Calculated properties

formula & symmetry & case & theory & result & experiment \\
\hline
KCaPS$_4$ & P2$_1$/m & - & DFT-PBE & density 2.17 g/cm³; cohesive energy 3.79 eV/atom & - \\
Mn$_2$TeO$_6$ & P-31m & - & r2SCAN+U & volume 10.4 Å³ per atom & - \\
Ba2PtO2 & R-3m & - & DFT-HSE06 & calculated band gap 2.77 eV & - \\
Cs$_3$HSe$_2$O$_8$ phase III & - & - & r2SCAN+rVV10 & volume 18.8 Å³ per atom & Cs3HSe2O8 (P21/m): volume 18.88 Å³/atom (diffraction) \\
NaMnO$_4$ & Cmcm & - & DFT-PBE & formation energy -1.49 eV per atom & - \\
RhTeCl & P21/m & - & r2SCAN+rVV10 & formation energy -0.70 eV per atom & - \\
KNiCl$_3$ & Pm-3m & element: Ni & PBEsol+U+V (U and V by linear response) & largest moment of an atom by PBEsol+U+V 1.64 μB & - \\
FeCr$_3$S$_6$ & R3 & - & DFT-PBEsol & net magnetic moment 0.41 μB per atom & - \\